Crystal	Space group	Case	Theory	Volume [Å³ per atom]	measured
hexagonal ordered Y2In0.5Al0.5	P-6m2, No. 187	-	TM	27	-
tetragonal Zr3Pt3Ge2C	I-4m2, No. 119	-	mBEEF	18	-
rhombohedral GeC (germanium carbide)	R3m, No. 160	-	r²SCAN	12	-
orthorhombic Li2H4O2BrI	Pmm2, No. 25	uniaxial [001] strain of +1%	SevenNet-0+D3(BJ) (machine-learned potential)	14	-
B1 lead monotelluride	-	uniaxial [110] strain of +2.25%	GFN1-xTB (tight binding)	30	unstrained PbTe (Fm-3m): volume 33.73 Å³/atom (diffraction)
ZnGa2SiAs4	I-42m	-1% biaxial strain in the (100) plane	HISS	22	-
tetragonal Sc3Zr	P4/mmm, No. 123	-	LDA	22	-
Co3CuAl2	P4mm	+3% biaxial strain in the (001) plane	r²SCAN	12	-